Calculated properties

Q: What does LDA give for InTaO4 [No. 65] (+4.5% biaxial strain parallel to (001))?
A: The calculated direct band gap is 2.114 eV.

Q: What does HSE06 give for PbB2SnO6 [No. 148] (+2% strain applied along the [0001] axis)?
A: The calculated E_gap is 5.0 eV.

Q: What does WC give for BaMg4Ga2Si [No. 123]?
A: The calculated E_gap is 0.0 eV.

Q: What does r²SCAN give for Sc3Se2S2 [C2/m] (+3% biaxial strain in the (001) plane, other dimensions held)?
A: The average nearest-neighbor distance ⟨dNN⟩ is 2.657 Å, the shortest S nearest-neighbour distance is 2.634 Å and the maximum first-shell bond length around sulfur is 2.688 Å.

Task: estimate the BEEF-vdW result for MgTiPd2 [Fm-3m].
Answer: bulk modulus K 117 GPa

Task: estimate the PBEsol+DMFT result for NbIr3 [Pm-3m] (+1% uniaxial strain along [111]).
Answer: largest long-lived d-shell local moment in the paramagnetic state 0.035 μB, largest instantaneous d-shell magnetic moment 1.692 μB and mass enhancement factor 1.011

Q: What does SG4 give for Ta4MnCo [I422]?
A: The DOS near EF (about ±0.2 eV) is 1.090 states/eV per atom.

Q: What does PET-OMat-S (machine-learned potential) give for 2H-YCuO2 [No. 194] (+1.6% axial strain along [0001] at fixed cross-section)?
A: The E_strain is 3.381 meV atom⁻¹ and the uniaxial normal stress (compression negative) is 4.292 GPa.

Q: What does GGA-PBEsol give for Ba3SrZn2S6 [No. 8]?
A: The harmonic mean of the directional hole effective masses is 0.697 m₀.

Q: What does GGA-PBEsol give for CdTlAs3O6 [R3]?
A: The volume per atom is 19 Å3/atom.

Task: estimate the HSE06 result for Au2In3 [No. 164] (with the lattice vectors of Ir2In3).
Answer: DOS near EF (about ±0.2 eV) 0.273 states/eV per atom

Q: What does TASK give for ordered AlP0.875As0.125 [No. 160]?
A: The calculated direct band gap is 3.199 eV.

Task: estimate the LDA result for zinc-blende AlAs [F-43m] (-0.75% biaxial strain in the (110) plane).
Answer: volume per atom 22 Å3/atom
As measured, unstrained AlAs (F-43m) has a volume of 22.67 Å³/atom (diffraction).

Task: estimate the HSEsol result for Ag2CuSnS4 [No. 42].
Answer: calculated E_gap 0.0 eV

Q: What does LDA give for ScInAl2N4 [Cm]?
A: The volume per atom is 10 Å3/atom.

Task: estimate the PET-OMAD-S (machine-learned potential) result for Ca4Au4As3P [No. 42].
Answer: bulk modulus K 69 GPa

Task: estimate the r²SCAN+rVV10 result for LaScIn2O6 [R-3].
Answer: volume per atom 15 Å3/atom

Q: What does vdW-DF-cx give for In4GaP2Sb3 [No. 160] (+2.4% biaxial strain parallel to (0001))?
A: The calculated E_gap is 0.0 eV.

Q: What does r²SCAN+D3(BJ) give for SrO [No. 194] (initial space group P63/mmc)?
A: The enthalpy of formation is -2.9 eV/atom.
In experiments on SrO (NaCl type, Fm-3m), the formation enthalpy is -592 kJ/mol, or -3.068 eV/atom (298 K).

Q: What does LDA give for NbTaCo [No. 74] (with the lattice vectors of NbTaV)?
A: The DOS near EF (about ±0.2 eV) is 1.510 states/eV per atom and the maximum local spin moment is 0.000 μB.

Task: estimate the GGA-PBEsol result for PtRhSi [No. 216].
Answer: Debye characteristic temperature from elastic data 358.4 K

Q: What does HSE06 give for MgGeBi2 [No. 122]?
A: The volume per atom is 34 Å3/atom.

Task: estimate the GGA-PBEsol result for Ti5Ru [No. 65] (remark: without LO-TO splitting).
Answer: highest phonon wavenumber at q = 0 (without LO–TO splitting) 270 cm^-1

Q: What does GGA-PBEsol give for Ag4CuAu3P4 [No. 121]?
A: The DOS near EF (about ±0.4 eV) is 0.372 states/eV per atom.